DFT results

C54 TiGe2 (Fddd), (010) surface, 13.0 Å film / r2SCAN meta-GGA (remark: doubtful: it includes the strain energy of another functional's geometry) / surface energy γ: 1.3 J m⁻²
cubic antiperovskite Na3OCl, S_Cl, 1 in 8 / PW91 / calculated maximum gap around the Fermi energy: 2.363 eV / calculated energy gap between occupied and unoccupied states: 0.000 eV
TlBiSeTe(11-20) slab (R3m, rhombohedral), 8.7 Å film / optB88-vdW (remark: doubtful: it includes the strain energy of another functional's geometry) / surface energy γ: 0.4 J m⁻²
anti-Ruddlesden–Popper Ca4Bi2O(100) slab, 9.4 Å film / DFT-LDA / valence band maximum below the vacuum level: 2.8 eV
graphite (carbon) (P63/mmc, hexagonal), 2D sheet, 3 layers / rVV10 (remark: doubtful) / vacuum work function: 4.4 eV [measured: C (graphene, P63/mmc): work function = 4.46 eV (monolayer, threshold X-PEEM)]
Sc3InGa2N6 (P3m1, trigonal), S_N (site 5 of 6), 1 in 24 / DFT (PBEsol) / substitution energy: 1.6 eV
TlGaSe2 (I4/mcm), (100) surface, 15.6 Å film / DFT-LDA / electron affinity χ: 5.2 eV
ScAlTaVO8 (I-4) / r2SCAN meta-GGA (remark: doubtful: the cell and its end members may not have kept one structure) / ΔH_mix relative to Sc2TaVO8 (I-4) and Al2TaVO8 (I-4): 78.83 meV atom⁻¹
HfPtSi2(100) slab (Pmn21, orthorhombic), 6.2 Å film / PET-OMAD-S (machine-learned potential) / surface energy γ: 1.3 J m⁻²
Hf3CN2 (C2/c) / r2SCAN meta-GGA (remark: doubtful) / N(E) within ~0.4 eV of E_F: 0.213 states/eV per atom
NaLiCl2 (P4/mmm, tetragonal) / DFT (PBEsol) / a-axis length: 3.796 angstrom / lattice parameter c: 5.365 angstrom / crystallographic density D_x: 2.166 g/cm^3 / average nearest-neighbour interatomic distance: 2.682 angstrom / shortest interatomic distance: 2.682 angstrom
SrZnNF (P4/nmm, tetragonal) / PET-MAD-S 1.6 (machine-learned potential) / ΔH_f: -1.8 eV atom⁻¹